We ran DFT-HSE06 on PrBi2O4I (space group P4/mmm, tetragonal) and found that its computed band gap is 0.00 eV.
We ran GW (G0W0 from PBE) on Ga2AlAs3 (space group P3m1, trigonal) (+3% (0001) biaxial strain, out-of-plane dimension fixed) and found that its computed band gap is 0.77 eV.
When CuAu3 (space group Pm-3m, cubic) (in the LiAu3 lattice) is calculated with DFT-r2SCAN, the computed band gap is 0.00 eV. As measured, unstrained CuAu3 (ordered L1_2, Pm-3m) has a band gap of 0 eV (metallic, no gap).
We ran DFT-r2SCAN on CsLuS2O8 (space group C2/m, monoclinic) ((100) biaxial strain, ε = +1.5%) and found that its computed band gap is 6.14 eV.
When GeSi7 (space group P-43m, cubic) (-2% [111] uniaxial strain) is calculated with HSE06@PBE, the computed band gap is 0.76 eV.
We ran PBE0 on MoWS4 (space group P-6m2, hexagonal) and found that its computed band gap is 2.09 eV. As measured, MoWS4 (alloy, P63/mmc) has a band gap of 1.4 eV (photoluminescence at ambient conditions).
We ran DFT (LDA) on TaNbO5 (space group Pmm2, orthorhombic) and found that its computed band gap is 1.96 eV.
We ran rSCAN on LiMnO2 (space group P2/c) (remark: doubtful: the k-points may have missed a band edge, or a crossing of bands) and found that its computed band gap is 1.64 eV.
We ran DFT-PBEsol on LiScAs2O7 (space group C2, monoclinic) and found that its computed band gap is 3.59 eV.
We ran HSE06@PBE on WMoO6 (space group Pmm2, orthorhombic) ((010) biaxial strain, ε = -2%) and found that its computed band gap is 1.86 eV.
We ran PBE0@PBE on beta-silicon nitride ((10-10) biaxial strain, ε = +0.5%) and found that its computed band gap is 6.35 eV. As measured, unstrained Si3N4 (amorphous) has a band gap of 5.0 eV (298 K).
We ran DFT-r2SCAN on Ge2SSe (space group Pmn21) (-1% uniaxial strain along [100]) and found that its computed band gap is 0.95 eV. In the lab, unstrained Ge2SSe (alloy, Pnma) shows a band gap of 1.28 eV (optical absorption).
When GeSi3C6 (space group Cm) is calculated with DFT-r2SCAN, the computed band gap is 0.00 eV.
When MgCd2Zn3O6 (space group P3m1) (+1% biaxial strain in the (0001) plane) is calculated with PBE+D3(BJ), the computed band gap is 0.28 eV.
When Mg3CdO4 (space group Pm-3m, cubic) ((001) biaxial strain, ε = +1%) is calculated with GLLB-SC, the computed band gap is 2.81 eV.
When rock-salt strontium sulphide (space group Fm-3m, cubic) (ε = +3% along [001], all other strain components zero) is calculated with HSE03, the computed band gap is 3.28 eV. As measured, unstrained SrS (Fm-3m) has a band gap of 4.1 eV (298 K).
We ran HSE06@PBE on SiO2 (space group Cc) (+1.2% shear strain between [100] and [010]) and found that its computed band gap is 7.43 eV. Experimentally, unstrained SiO2 (phase not stated) has a band gap of 9.0 eV (300 K).
When B1 table salt is calculated with DFT-HSE06, the computed band gap is 6.46 eV. Experiment gives it a band gap of 8.5 eV (NaCl type).
We ran GW (G0W0 from PBE) on K2TaNbO6 (space group Fm-3m, cubic) and found that its computed band gap is 2.74 eV. In experiments on KTa0.5Nb0.5O3 (alloy), the band gap is 3.6 eV.
We ran DFT-r2SCAN on Ti2Ni2GeSi3 (space group Pm) (+3% biaxial strain in the (001) plane) and found that its computed band gap is 0.00 eV.
When CuAu2In3 (space group P3m1) is calculated with PW91, the computed band gap is 0.00 eV.
We ran LAK on InGa2B2As5 (space group I-4m2, tetragonal) (in the InGa2B2P5 lattice) and found that its computed band gap is 0.69 eV.
We ran revPBE on Hf4S7Se (space group P3m1) (-0.75% biaxial strain in the (0001) plane) and found that its computed band gap is 0.75 eV.
When Cs2Sn2Cl3Br3 (space group P4mm) (-0.8% uniaxial strain along [100]) is calculated with HSE06@PBE, the computed band gap is 1.05 eV. As measured, unstrained CsSnCl1.5Br1.5 (alloy, Pm-3m) has a band gap of 2.26 eV (diffuse reflectance).
When a sheet of TiSeTe is calculated with DFT-HSE06, the computed band gap is 0.88 eV.
When MgZn3O4 (space group P3m1, trigonal) ((0001) biaxial strain, ε = -2.4%) is calculated with DFT-PBEsol, the computed band gap is 0.98 eV. When MgZn3O4 (alloy, P63mc) is measured, the band gap is 3.83 eV (film, optical absorption).
When silver chromium disulfide (space group R3m, rhombohedral) (+2% [0001] uniaxial strain) is calculated with PBE+U, the computed band gap is 0.82 eV.
We ran HSEsol on EuSrAsI (space group R3m, rhombohedral) and found that its computed band gap is 0.96 eV.
When TiSi3C4 (space group P3m1, trigonal) is calculated with revPBE, the computed band gap is 1.13 eV.
We ran DFT (LDA) on Li3Co2NiO6 (space group C2/m, monoclinic) ((001) biaxial strain, ε = +0.8%) and found that its computed band gap is 0.00 eV.
We ran PBE0@PBE on As3N5 (space group Imm2, orthorhombic) ((100) biaxial strain, ε = +1.2%) and found that its computed band gap is 3.09 eV.
When calcium thiogallate (space group Cccm, orthorhombic) (-1.5% [100] uniaxial strain) is calculated with DFT-PBEsol, the computed band gap is 2.56 eV. Measurements on unstrained CaGa2S4 (orthorhombic, Fddd) find a band gap of 4.2 eV.